Calculated properties

GaSe in P63/mmc by rSCAN (remark: doubtful: it includes the strain energy of another functional's geometry) → ΔEf -0.38 eV per atom; vs experiment: GaSe (P-6m2): formation enthalpy = -159 kJ/mol (298 K)